{"formula": "SnP2S6", "sg": "R3", "experimental value": "a = 5.999, c = 19.424 Å (layered rhombohedral R3, hexagonal setting)", "xc": "OFR2", "lattice parameter along the a axis [Å]": 6.027, "c [Å]": 19.792}
{"formula": "Pt3Ta", "sg": "P21/m, No. 11", "xc": "OFR2", "lattice parameter along the a axis [Å]": 4.876, "lattice parameter b [Å]": 5.539, "c [Å]": 9.292, "∠(a, c) [degrees]": 100.62}
{"formula": "HoAu2", "sg": "I4/mmm", "experimental value": "a = 3.676, c = 8.934 Å (CaC2 type)", "xc": "r2SCAN", "lattice parameter along the a axis [Å]": 3.701, "c [Å]": 8.955}
{"formula": "hcp holmium", "sg": "P63/mmc, No. 194", "experimental value": "a = 3.58 Å (hexagonal)", "xc": "PBEsol", "lattice parameter along the a axis [Å]": 3.530, "c [Å]": 5.490}
{"formula": "rock salt europium monosulfide", "experimental value": "a = 5.968 Å", "xc": "r2SCANh", "lattice parameter along the a axis [Å]": 5.933}
{"formula": "CaCu5-type LaNi5", "sg": "P6/mmm", "experimental value": "a = 5.017, c = 3.986 Å (polycrystal)", "xc": "PBE", "lattice parameter along the a axis [Å]": 5.002, "c [Å]": 3.983}
{"formula": "AsK3S11Ta2", "sg": "Cc, No. 9", "xc": "r2SCANh", "lattice parameter along the a axis [Å]": 14.411, "lattice parameter b [Å]": 12.697, "c [Å]": 9.612, "∠(a, c) [degrees]": 99.73}
{"formula": "Bi3CsSe5", "sg": "Pnma, No. 62", "experimental value": "a = 22.74, b = 4.171, c = 12.472 Å (293 K, diffraction, on the paper's own axes)", "xc": "PBE+D3", "lattice parameter along the a axis [Å]": 22.529, "lattice parameter b [Å]": 4.145, "c [Å]": 12.404}